ScTaO₄ (space group I-4m2) | DFT (PBE) | bulk modulus 168 GPa
rock-salt AgCl | DFT (PBEsol) | bulk modulus 57 GPa; vs observed: bulk modulus 44 GPa (adiabatic)
Co₃PtSi₄ (space group R3) | GFN1-xTB (tight binding) | bulk modulus 146 GPa
PI3 (space group P63) | SevenNet-l3i5+D3(BJ) (machine-learned potential) | bulk modulus 10 GPa
ScAlN₂ (space group P4/mmm) | SevenNet-l3i5 (machine-learned potential) | bulk modulus 218 GPa
LuGa2AlO6 (space group Cm) | MACE-MPA-0 (machine-learned potential) | bulk modulus 141 GPa
KH₂PO₃Te (space group Cm) | DFT (PBEsol) | bulk modulus 20 GPa
cubic TaN | DFT (PBEsol) | bulk modulus 359 GPa; vs observed: TaN (phase not stated): bulk modulus 288 GPa
zinc-blende SiC | SevenNet-l3i5 (machine-learned potential) | bulk modulus 196 GPa; vs observed: bulk modulus 211 GPa (β (3C), 298 K, from elastic constants)
Li₃PTe₄ (space group I-42m) | PET-OMAD-S (machine-learned potential) (remark: doubtful: it relaxed to a cell whose proportions differ from the given one's by over 8%) | bulk modulus 22 GPa
HfO₂ (space group P4₂/nmc) | AM05 | bulk modulus 211 GPa; vs observed: HfO2 (PbCl2 type, Pnma): bulk modulus 340 GPa
MnFe2Ni3 (space group P2/m) | MACE-MPA-0 (machine-learned potential) | bulk modulus 158 GPa
AlSc₄InN₆ (space group C2/m) | MACE-MPA-0+D3(BJ) (machine-learned potential) | bulk modulus 219 GPa
Co₃PdSi₄ (space group R3) | GFN1-xTB (tight binding) | bulk modulus 163 GPa
MgCdHgSe3 (space group P3m1) | r2SCAN meta-GGA | bulk modulus 50 GPa
MgCd₂Te₃ (space group P3m1) | PET-OMat-S (machine-learned potential) | bulk modulus 35 GPa
HgSiSb2 (space group R3m) | PET-OMAD-S (machine-learned potential) | bulk modulus 47 GPa
body-centered cubic Nb | DFT (PBE) | bulk modulus 173 GPa; vs observed: bulk modulus 170.2 GPa (298 K, isothermal)
PbSb₂S₂Te₂ (space group R-3m) | DFT-LDA | bulk modulus 50 GPa
cubic PbHfO3 (space group Pm-3m) | revTPSS | bulk modulus 179 GPa; vs observed: PbHfO3 (orthorhombic perovskite, Pbam): bulk modulus 142 GPa
IrNi₂Si₆ (space group P-3m1) | SevenNet-0 (machine-learned potential) | bulk modulus 162 GPa
InAl₅P₆ (space group P31m) | DFT (PBE) | bulk modulus 79 GPa
InPO₄ (space group Cmmm) | MACE-MPA-0 (machine-learned potential) | bulk modulus 193 GPa; vs observed: InPO4 (Cmcm): bulk modulus 97 GPa (powder, synchrotron XRD in a diamond anvil cell)
CaZn₃O₄ (space group Amm2) | DFT (PBEsol) | bulk modulus 110 GPa
Pb4SSeTe2 (space group Fmmm) | PET-OMat-S (machine-learned potential) | bulk modulus 43 GPa
WSe₂ (space group P6₃/mmc), cell parameters taken from WS₂ | PET-MAD-S 1.6+D3(BJ) (machine-learned potential) | bulk modulus 102 GPa; vs observed: unstrained WSe2 (P63/mmc): bulk modulus 72 GPa
Pd₂AgAu (space group Fm-3m) | DFT (PBEsol) | bulk modulus 169 GPa
Ba2NaRuO6 (space group Fm-3m) | DFT (PBE) | bulk modulus 82 GPa
HgZn₃Te₄ (space group P3m1) | DFT (PBE) | bulk modulus 40 GPa
ZrSiC₂ (space group Cm) | SevenNet-0 (machine-learned potential) | bulk modulus 172 GPa
In4PSb3 (space group P-4m2) | DFT (PBEsol) | bulk modulus 47 GPa
Be3MgO4 (space group I-42m) | DFT (PBE) | bulk modulus 178 GPa